Simulation summary

triclinic C10H6N6O3 in P-1 | r²SCAN | r2SCAN band gap without spin-orbit coupling: 2.23 eV
monoclinic Cs1 Te8 Y5 in C2/m | r2SCAN+rVV10 | electric field gradient (EFG) Vzz at cesium nuclei: 5.85 ×10²¹ V/m² | EFG asymmetry parameter η at the Cs site: 0.64 | magnitude of CQ(Cs): 0.485 MHz | frequency of the uppermost Cs NQR line: 0.099 MHz
monoclinic C4H14Br2N2 in P21/c | r2SCAN+rVV10 | avg. Bader charge (C): 0.14 e | avg. Bader charge (H): 0.23 e | avg. Bader charge (N): -1.13 e | avg. Bader charge (Br): -0.75 e
triclinic C14H16AuS6 in P-1 | r2SCAN+rVV10 | cell volume per atom: 11.2 Å^3/atom; vs experiment: volume = 11.90 Å³/atom (293 K, diffraction)